DFT results

Formula; Space group; Theory; Result; experimental value
cubic Fe3Bi; Pm-3m; r2SCAN; "density 10.17 g cm⁻³; energy relative to the most stable decomposition products 386 meV/atom; cohesive energy 3.68 eV atom⁻¹; total DOS at the Fermi energy 0.38 per eV per atom"; -
PtSnI6; R3; vdW-DF2; E_form -0.30 eV atom⁻¹; -
monoclinic MgH2F4; P2_1/c; r2SCAN; high-frequency dielectric constant 1.89; -
monoclinic ordered ZrBr1.5Cl0.5; Cm; HSE06; calculated energy gap 0.93 eV; -
monoclinic BaCdSn; C2/m; r2SCAN; average volume per atom 32.0 Å^3/atom; -
monoclinic Cd(NH3)I2; Cm; optB86b-vdW; area-normalized exfoliation energy 39.5 meV/Å^2; -
tetragonal Mn2Zn2N; P4/mmm; r2SCAN; E_form -0.13 eV atom⁻¹; -
hexagonal Mn2FeS3; P6_322; r2SCAN; E_form -0.86 eV atom⁻¹; -
monoclinic Zr7Zn2Te2; C2/m; r2SCAN; "density 7.24 g cm⁻³; energy relative to the most stable decomposition products 17 meV/atom; cohesive energy 4.81 eV atom⁻¹; total DOS at the Fermi energy 0.78 per eV per atom"; -
hexagonal YbZnIn; P6_3/mmc; r2SCAN; magnetization M 0.00 Bohr magnetons per atom; -
Cd2HfSnO6; R3; r2SCANh; E_form -2.19 eV atom⁻¹; -
CrO(OH); R3m; r2SCAN+U; average volume per atom 8.7 Å^3/atom; volume = 8.56 Å³/atom (300 K, diffraction)